Calculated properties

Q: What does PBE give for Si$_{9}$Sn$_{7}$ (P3m1)?
A: The density of states N(E) averaged over approximately E$_{F}$ ± 0.4 eV is 0.295 states/eV per atom.

Q: What does MACE-MPA-0 (machine-learned potential) give for Ca$_{2}$Cd$_{6}$GeSi (P4mm) (-1.6% uniaxial strain along [001])?
A: The strain energy is 0.905 meV atom⁻¹ and the uniaxial stress σ (positive in tension) is -0.728 GPa.

Q: What does SevenNet-l3i5 (machine-learned potential) give for L12 InPt$_{3}$ (+0.8% biaxial strain in the (111) plane)?
A: The average volume per atom is 16.8 Å3/atom.
In the lab, unstrained InPt3 (Pm-3m) shows a volume of 15.86 Å³/atom (diffraction).

Q: What does LDA give for TiCo (R-3m) (remark: doubtful: it includes the strain energy of another functional's geometry)?
A: The total energy with respect to the P$\bar{6}$m2 structure is -51.25 meV atom⁻¹.

Task: estimate the LDA result for Mn2GaAl (Pmmm) (spins alternating (100) planes) (remark: doubtful: it includes the strain energy of another functional's geometry).
Answer: energy referenced to the solution from a ferromagnetic initial guess 205.4 meV per Mn atom

Q: What does vdW-DF2 give for CdI2-type I$_{2}$Mg (-1.2% biaxial strain in the (0001) plane)?
A: The lowest zone-center optical phonon frequency (negative if imaginary) is 63.17 cm-1.

Task: estimate the r2SCAN result for Si$_{6}$Ta$_{2}$Ti (C222).
Answer: average volume per atom 14.3 Å3/atom

Q: What does PBE+U give for BaCrO$_{9}$Si$_{3}$ (P$\bar{6}$c2)?
A: The heat of formation is -3.04 eV per atom.

Task: estimate the PBEsol result for Ag$_{2}$Cu$_{7}$NiPt$_{2}$ (Pmmm) (-3.6% biaxial strain in the (001) plane).
Answer: a-axis lattice constant 3.483 Å, lattice parameter b 3.657 Å, unit-cell edge length c 11.76 Å, theoretical density 12.30 g cm⁻³, average nearest-neighbor distance 2.526 Å and shortest Cu–neighbor distance in the first coordination shell 2.525 Å

Task: estimate the PBEsol result for zinc-blende CTa.
Answer: a-axis lattice constant 4.790 Å, theoretical density 11.66 g cm⁻³, average nearest-neighbor distance 2.074 Å, shortest C–neighbor distance in the first coordination shell 2.074 Å and longest C bond length in the first coordination shell 2.074 Å
Experimentally, CTa (Fm-3m) has a density of 14.48 g/cm³ (theoretical density).

Task: estimate the r2SCAN result for CCr$_{2}$N (R$\bar{3}$m) (no spin).
Answer: density of states N(E) averaged over approximately E$_{F}$ ± 0.2 eV 1.429 states/eV per atom and average Fermi velocity 2.062 10⁵ m/s

Q: What does PBEsol+U give for Cu2ScAlO4 (C2/m)?
A: The computed minimum direct band gap is 2.674 eV.

Task: estimate the LAK result for Au$_{3}$Cu$_{3}$SbSn$_{5}$ (P3m1).
Answer: density of states N(E) averaged over approximately E$_{F}$ ± 0.4 eV 0.341 states/eV per atom

Q: What does r2SCAN give for CSi3 (P3m1) (+1.2% biaxial strain in the (0001) plane)?
A: The relative change in the (0001) interplanar spacing is -0.421 %.

Q: What does rSCAN give for C$_{2}$N$_{3}$Nb$_{5}$ (R$\bar{3}$m) (+2.4% biaxial strain in the (0001) plane, other dimensions held)?
A: The density of states N(E) averaged over approximately E$_{F}$ ± 0.2 eV is 0.443 states/eV per atom.

Task: estimate the HSE03 result for Sc5GaN6 (P2/m).
Answer: computed minimum direct band gap 1.108 eV

Q: What does PBEsol give for Cd$_{4}$SeTe$_{3}$ (P$\bar{4}$3m) (on the lattice of Hg4Te3Se)?
A: The average nearest-neighbor distance is 2.735 Å and the average of the 4 shortest interatomic distances from the Cd site is 2.784 Å.

Q: What does LAK give for multilayer C$_{2}$Ti$_{3}$ MXene (remark: doubtful: it includes the strain energy of another functional's geometry)?
A: The heat of formation is -0.77 eV per atom.

Task: estimate the PBEsol result for alpha-Ti (P6$_{3}$/mmc) (at 2 GPa).
Answer: density of states N(E) averaged over approximately E$_{F}$ ± 0.2 eV 1.086 states/eV per atom and average Fermi velocity 2.723 10⁵ m/s

Task: estimate the PBEsol result for N$_{2}$RuW (P3m1).
Answer: density of states N(E) averaged over approximately E$_{F}$ ± 0.2 eV 0.602 states/eV per atom and average Fermi velocity 3.547 10⁵ m/s

Task: estimate the PBEsol result for InLi$_{2}$Pb (P6$_{3}$/mmc).
Answer: average volume per atom 24.2 Å3/atom

Q: What does PBEsol give for AlGaP$_{2}$ (P$\bar{4}$m2)?
A: The heat of formation is -0.49 eV per atom.

Task: estimate the r2SCAN result for HfO$_{4}$Ti (Cm) (remark: without LO-TO splitting).
Answer: highest-frequency Γ mode without LO–TO splitting 882 cm-1

Task: estimate the rev-vdW-DF2 result for Ge$_{2}$Sc$_{2}$Te$_{5}$ (P$\bar{3}$m1) (-0.75% uniaxial strain along [0001]).
Answer: a-axis lattice constant 4.176 Å, unit-cell edge length c 16.93 Å, theoretical density 5.672 g cm⁻³, average nearest-neighbor distance 2.915 Å, shortest Te–neighbor distance in the first coordination shell 2.842 Å and longest Te bond length in the first coordination shell 3.062 Å